Simulation summary

3R graphite (carbon) (external pressure of 4 GPa) was studied in GFN1-xTB (tight binding), where its volume equals 8 Å³ per atom. In experiments on C (R-3m) at ambient pressure, the volume is 8.74 Å³/atom (diffraction).
C2H4O2SSe (space group Pc) (at 3 GPa) was studied in rVV10, where its lowest optical phonon at the zone centre (negative if imaginary) equals 39.46 cm⁻¹.
Within DFT-LDA, intermetallic Fe2Pt (space group No. 227) (UUDD spin arrangement) is found to have a computed band gap of 0.0 eV.
Within DFT (PBEsol), MnN (manganese mononitride) (space group No. 139) ((100) plane strained biaxially by +1%) is found to have a lattice constant c of 4.079 Å, a density of 6.642 g/cm³, a mean distance to the nearest neighbour of 2.040 Å, a shortest distance from N to its first shell of neighbours of 2.040 Å, a longest distance from N to its first shell of neighbours of 2.056 Å and a strain normal to the (100) plane of -0.603 %. Measurements on unstrained MnN (I4/mmm) find a = 2.994, c = 4.175 Å (synchrotron powder X-ray diffraction).
intermetallic BaCa2Sn (space group No. 63) ((001) plane strained biaxially by +1.6%) was studied in DFT (r2SCAN), where its density of states within about 0.2 eV of the Fermi level equals 0.317 states/eV per atom, its energy relative to the unstrained cell equals 2.048 meV/atom and its mean in-plane stress, positive in tension equals 0.506 GPa.
Within DFT (PBEsol), MgHg5Se2Te4 (space group No. 156) is found to have a formation energy of -0.3 eV per atom.
Within DD-RSH-CAM, Gd2S3-type scandium oxide is found to have a computed smallest direct gap of 4.989 eV. In experiments on Sc2O3 (Ia-3), the band gap is 5.7 eV.
Cd4ZnHgSe5Te (space group No. 8) (-3% uniaxial strain parallel to [001]) was studied in hybrid DFT (HSE06), where its computed smallest direct gap equals 1.066 eV, its energy relative to the unstrained cell equals 3.554 meV/atom and its uniaxial stress, positive in tension equals -1.215 GPa.